{"formula": "RhMg2Sc", "sg": "P4mm, no. 99", "xc": "r²SCAN", "volume [Å³/atom]": 19.4}
{"formula": "RuO2", "sg": "Pbcn, no. 60", "xc": "r²SCAN", "volume [Å³/atom]": 10.3, "experiment": "RuO2 (P42/mnm): volume = 10.45 Å³/atom (diffraction)"}
{"formula": "C8H12Br4Se", "sg": "P-1", "xc": "r2SCAN+rVV10", "volume [Å³/atom]": 12.2}
{"formula": "CuAcCa2S4", "sg": "Cmcm, no. 63", "xc": "r²SCAN", "volume [Å³/atom]": 22.7}
{"formula": "GaNi6Ge", "sg": "P4/mmm, no. 123", "xc": "r²SCAN", "volume [Å³/atom]": 11.1}
{"formula": "Zn2EuGe2", "sg": "P4/nmm, no. 129", "xc": "r²SCAN", "volume [Å³/atom]": 19.5}
{"formula": "PtYbO3", "sg": "Cmcm, no. 63", "xc": "r²SCAN", "volume [Å³/atom]": 11.6}
{"formula": "Ca3B2N4", "sg": "Pnnm, no. 58", "xc": "r²SCAN", "volume [Å³/atom]": 14.5}
{"formula": "SrBaAs3", "sg": "Cmmm, no. 65", "xc": "r2SCAN+rVV10", "volume [Å³/atom]": 28.5}
{"formula": "NbNi5Zn2", "sg": "I4/mmm", "xc": "r²SCAN", "volume [Å³/atom]": 11.8}
{"formula": "Sc4SiAsS2", "sg": "P2/m", "xc": "r²SCAN", "volume [Å³/atom]": 19.2}
{"formula": "Zr9Mo4Pd", "sg": "P63/mmc", "xc": "r²SCAN", "volume [Å³/atom]": 20.7}
{"formula": "Fe21W2B6", "sg": "Fm-3m, no. 225", "xc": "r²SCAN", "volume [Å³/atom]": 10.4}
{"formula": "Sr3Zn2Al7", "sg": "R-3m", "xc": "r²SCAN", "volume [Å³/atom]": 21.4}
{"formula": "Ru4Cu3PrO12", "sg": "Im-3, no. 204", "xc": "r2SCAN+U", "volume [Å³/atom]": 10.5}
{"formula": "CdYKBr6", "sg": "P-31c, no. 163", "xc": "r2SCAN+rVV10", "volume [Å³/atom]": 34.2}
{"formula": "Pb2CdHgCa4", "sg": "R-3m, no. 166", "xc": "r²SCAN", "volume [Å³/atom]": 28.5}
{"formula": "CoMg6CuO8", "sg": "P4/mmm, no. 123", "xc": "r2SCAN+U", "volume [Å³/atom]": 9.3}
{"formula": "Li6FeO6", "sg": "R-3", "xc": "r2SCAN+U", "volume [Å³/atom]": 8.8}
{"formula": "Rh4LuB4", "sg": "I41/acd, no. 142", "xc": "r²SCAN", "volume [Å³/atom]": 11.4, "experiment": "Rh4LuB4 (Ccce): volume = 11.36 Å³/atom (diffraction)"}
{"formula": "Au4GeBi2", "sg": "P21/m, no. 11", "xc": "r²SCAN", "volume [Å³/atom]": 23.0}
{"formula": "C22H14N4O4", "sg": "P-1", "xc": "r2SCAN+rVV10", "volume [Å³/atom]": 10.1, "experiment": "volume = 10.57 Å³/atom (133 K, diffraction)"}
{"formula": "LaAcFeN3", "sg": "P21/m", "xc": "r²SCAN", "volume [Å³/atom]": 17.9}
{"formula": "La2B5", "sg": "P21/c", "xc": "r²SCAN", "volume [Å³/atom]": 14.3}